formula  symmetry  case  observed  functional  remark  result
GdScO3  Pnma  -  -  PBEsol+SOC  -  largest spin moment on one atom 6.740 μB; largest orbital moment on one atom, in size 0.017 μB
Cs2NaMoF6  Fm-3m  -  -  DFT-PBEsol  -  largest spin moment on one atom 1.899 μB
CaTiF5 (calcium titanium fluoride)  No. 15  -  -  DFT-PBEsol  -  largest spin moment on one atom 0.730 μB
MoZnInF6 (molybdenum zinc indium fluoride)  No. 149  -  -  optB86b-vdW+U+SOC  -  largest spin moment on one atom 2.528 μB; largest orbital moment on one atom, in size 0.089 μB
Mn2CuAs2O8  No. 2  on the lattice of CuZn2As2O8  -  DFT-PBEsol  -  largest spin moment on one atom 3.940 μB
Eu2FeH6  Fm-3m  -0.5% biaxial strain in the (001) plane  -  DFT-HSE06  -  largest spin moment on one atom 6.875 μB; energy relative to the unstrained cell 0.214 meV/atom; mean in-plane stress, positive in tension -0.669 GPa
TlMoOCl4  No. 5  +0.75% biaxial strain in the (100) plane  -  vdW-DF-C09  -  largest spin moment on one atom 0.724 μB; energy relative to the unstrained cell 0.474 meV/atom; mean in-plane stress, positive in tension 0.412 GPa
Ba2LaRuO6 (barium lanthanum ruthenium oxide)  No. 148  +1% uniaxial strain along [0001]  unstrained Ba2LaRuO6 (P-1): ordered moment = 1.96 μB (powder, for Ru, neutron diffraction)  mBJ  not the ground state  largest spin moment on one atom 2.115 μB
BeMn2O3 (beryllium manganese oxide)  No. 44  -  -  DFT-PBEsol  not the ground state  largest spin moment on one atom 4.065 μB
FeInB2O6  No. 148  -1% uniaxial strain along [11-20]  -  DFT-r2SCAN  not the ground state  largest spin moment on one atom 4.128 μB; energy relative to the unstrained cell 0.826 meV/atom; uniaxial stress, positive in tension -2.719 GPa
CaVO3 (calcium vanadium oxide)  No. 63  -  -  DFT-r2SCAN  doubtful: two programs disagree under PBEsol  largest spin moment on one atom 0.794 μB
SrFe2O6 (strontium iron oxide)  No. 162  -  -  PBEsol+U+SOC  not the ground state  largest spin moment on one atom 2.814 μB; largest orbital moment on one atom, in size 0.012 μB
SmGaSe2  Pm  -  -  HISS  -  largest spin moment on one atom 5.101 μB
zincblende MnTe  -  on the lattice of MgTe  unstrained MnTe (P63/mmc): ordered moment = 4.35 μB (single crystal, for Mn, single-crystal neutron diffraction at 90 K)  DFT-HSE06  -  largest spin moment on one atom 4.731 μB
Cs2NaFeCl6 double perovskite  Fm-3m  +1.5% shear strain between [001] and [110]  unstrained Cs2NaFeCl6 (Fm-3m): ordered moment = 3.4 μB (for Fe, 1.5 K, neutron powder diffraction)  mBEEF  -  largest spin moment on one atom 4.044 μB; energy relative to the unstrained cell 0.236 meV/atom; shear stress 0.200 GPa
Li3UO4 (lithium uranium oxide)  No. 139  -  -  OFR2  -  largest spin moment on one atom 1.050 μB
NiMo3Se8 (nickel molybdenum selenide)  No. 148  -  -  DFT-HSE06  doubtful  largest spin moment on one atom 2.082 μB
FeNbO4 (iron niobium oxide)  No. 65  -  -  mBEEF  not the ground state  largest spin moment on one atom 4.153 μB
FeCaS2O8  No. 12  -  -  DFT-HSE06  -  largest spin moment on one atom 3.590 μB
TiV2MoO6 (titanium vanadium molybdenum oxide)  No. 146  -2.4% biaxial strain in the (11-20) plane  -  DFT-PBEsol  -  largest spin moment on one atom 1.235 μB; energy relative to the unstrained cell 6.996 meV/atom; mean in-plane stress, positive in tension -4.213 GPa
Fe2AgIO6  No. 146  -  -  r²SCAN+rVV10  -  largest spin moment on one atom 3.881 μB
KFeO3 (potassium iron oxide)  No. 146  -  -  LDA+U  -  largest spin moment on one atom 2.756 μB
Cs2PbMnBr6 (cesium lead manganese bromide)  No. 164  -  -  DFT (LDA)  -  largest spin moment on one atom 4.267 μB
NiC2N2SeS  No. 8  -1.5% uniaxial strain along [010]  -  r²SCAN+SOC  -  largest spin moment on one atom 1.431 μB; largest orbital moment on one atom, in size 0.072 μB
2H-VSe2  P63/mmc  -  -  HSE03  -  largest spin moment on one atom 1.249 μB
Ba2IrNiO6  Fm-3m  +3% biaxial strain in the (001) plane, other dimensions held  -  DFT-r2SCAN  -  largest spin moment on one atom 1.754 μB
Ca2VO3  Immm  -  -  HLE16  -  largest spin moment on one atom 2.876 μB
PuCl3 (plutonium chloride)  No. 176  +4.5% biaxial strain in the (0001) plane  -  SOGGA  -  largest spin moment on one atom 5.002 μB; energy relative to the unstrained cell 12.96 meV/atom; mean in-plane stress, positive in tension 1.793 GPa
Ba2RuInO6 (barium ruthenium indium oxide)  No. 225  -  -  DFT-PBEsol  not the ground state  largest spin moment on one atom 1.616 μB
Cd2MnS3 (cadmium manganese sulfide)  No. 186  on the lattice of Cd2ZnS3  -  DFT-r2SCAN  -  largest spin moment on one atom 4.394 μB
Sr2Mn3As2O2  I-4m2  -  Sr2Mn3As2O2 (I4/mmm): ordered moment = 3.5 μB (for Mn, 4 K, neutron powder diffraction)  HISS  -  largest spin moment on one atom 4.471 μB
NaCrTiS4 (sodium chromium titanium sulfide)  No. 8  -  -  DFT-HSE06  -  largest spin moment on one atom 2.924 μB